Computed values

crystal & space group & system & experiment & method & remark & result \\
\hline
sodium tetrafluoroborate & P2$_{1}$2$_{1}$2$_{1}$ & - & - & r2SCAN & - & r2SCAN high-frequency relative permittivity 1.76 \\
calcium hexafluorozirconate & P4$_{2}$/m & - & - & r2SCAN+rVV10 & the crystal is unstable & ΔE$_{hydrolysis}$ (to HF) 0.78 eV per H₂O \\
Cl1 F2 Mo1 & I4$_{1}$/amd & transition: Néel & - & PBE force theorem & - & θ$_{CW}$ (magnetic force theorem) -502 K; magnon bandwidth from the magnetic force theorem 95 meV; magnon velocity from the magnetic force theorem 37.5 km/s \\
Al6 La2 Pd9 Zn2 & R$\bar{3}$m & - & - & PBE & - & magnetic moment 0.00 Bohr magnetons per atom \\
Cu2ZnSiS4 & Pmn21 & - & - & PBE & - & E$_{f}$ -0.56 eV/atom \\
Pt2 Se6 Sn1 & P$\bar{3}$1m & - & - & r2SCAN+rVV10 & - & magnetic moment 0.00 Bohr magnetons per atom \\
BaAc2O4 & I-42d & - & - & HSE06 & - & calculated smallest valence-to-conduction band separation at the same k-point 5.05 eV; calculated density 8.89 g/cm^3 \\
Mn1 Rh2 Se4 & C2/m & - & - & r2SCAN+rVV10 & - & calculated density 7.04 g/cm^3; decomposition energy ΔE$_{d}$ (compound minus competing phases) 29 meV per atom; E$_{coh}$ 4.31 eV/atom \\
Te2 Tl1 Y1 & P6$_{3}$/mmc & - & - & r2SCAN+rVV10 & - & volume per atom 34.2 Å³/atom \\
Cl6 Mo1 W1 & P$\bar{3}$1m & - & - & r2SCAN+U+rVV10 & - & E$_{f}$ -1.16 eV/atom \\
Ga1 Mn1 Pt1 & Ima2 & - & - & r2SCAN & - & E$_{f}$ -0.59 eV/atom \\
BaLaTa2N5 & P4/mmm & - & - & r2SCAN & - & calculated density 8.85 g/cm^3; decomposition energy ΔE$_{d}$ (compound minus competing phases) -42 meV per atom; E$_{coh}$ 6.56 eV/atom; electronic DOS g(E$_{F}$) 0.08 per eV per atom \\
B1 C4 Re2 W4 & R$\bar{3}$m & no spin & - & r2SCAN & - & volume per atom 10.8 Å³/atom \\
Cl3 Tl1 V1 & Pm$\bar{3}$m & - & - & HSE06 & - & magnetic moment 0.00 Bohr magnetons per atom \\
rhombohedral LaGaO3 & R-3c & - & - & an optimally tuned hybrid (PBE-based, with a spin-orbit correction) & - & offset of the lowest direct gap above the band gap, calculated with the optimally tuned hybrid 0.11 eV \\
B4 Co1 Mn1 & Pbam & - & - & r2SCAN & - & E$_{f}$ -0.14 eV/atom \\
calcium metasilicate & R$\bar{3}$ & - & - & r2SCAN & - & magnetic moment 0.00 Bohr magnetons per atom \\
Ag1 Br2 In1 & Cmcm & - & - & HSEsol & - & E$_{f}$ -0.54 eV/atom \\
ZrMnSi2 & Immm & - & volume 14.72 Å³/atom (diffraction) & r2SCAN & - & volume per atom 14.8 Å³/atom \\
LiBH4 & Cmc21 & - & - & PBE & - & magnetic moment 0.00 Bohr magnetons per atom \\
K4CrAgAs3 & P21/m & - & - & r2SCAN+rVV10 & - & calculated density 3.45 g/cm^3; decomposition energy ΔE$_{d}$ (compound minus competing phases) 32 meV per atom; E$_{coh}$ 2.66 eV/atom \\
Cs2 F6 Sc1 Tl1 & I4/m & - & - & r2SCAN & - & r2SCAN high-frequency relative permittivity 2.53 \\
Mn1 O2 Rb1 & P2$_{1}$/c & - & - & a learned potential, on a structure that the potential relaxed and DFT didn't & - & MLIP-relaxed volume (no DFT relaxation) 13.43 Å³/atom; E$_{f}$ (MLIP energy and geometry, not DFT-relaxed) -1.820 eV/atom; MLP-predicted formation energy with respect to competing phases for a structure relaxed by the MLP only, without DFT 126 meV per atom \\
Al5 Lu3 Rh1 & P$\bar{6}$2m & - & - & r2SCAN & - & volume per atom 19.3 Å³/atom \\
mercury(II) bromide iodide & Cm & - & - & r2SCAN+D4 & - & calculated density 6.05 g/cm^3; decomposition energy ΔE$_{d}$ (compound minus competing phases) 8 meV per atom \\
Li1 O4 Sc1 Zr1 & P2/c & - & - & r2SCAN & - & E$_{f}$ -3.43 eV/atom \\
Bi1 Gd2 & P4/nmm & - & - & r2SCAN & - & calculated density 9.47 g/cm^3; decomposition energy ΔE$_{d}$ (compound minus competing phases) 43 meV per atom; E$_{coh}$ 4.21 eV/atom; electronic DOS g(E$_{F}$) 0.48 per eV per atom \\
Ag1 Al1 As4 Si2 & I$\bar{4}$ & - & - & r2SCAN+rVV10 & - & magnetic moment 0.00 Bohr magnetons per atom \\
iron dinitride & Pnnm & - & bulk modulus 344 GPa (powder X-ray diffraction in a diamond anvil cell) & r2SCAN & - & bulk modulus B$_{0}$ 203 GPa \\
Li2BeSiO4 & I-4 & - & - & r2SCANh & - & calculated band gap 8.10 eV \\
Ba2CoH5 & I4mm & - & - & HSE06 & - & calculated band gap 0.34 eV \\
Th$_{5}$C$_{3}$H$_{4}$ & Immm & - & - & r2SCAN & - & magnetic moment 0.07 Bohr magnetons per atom \\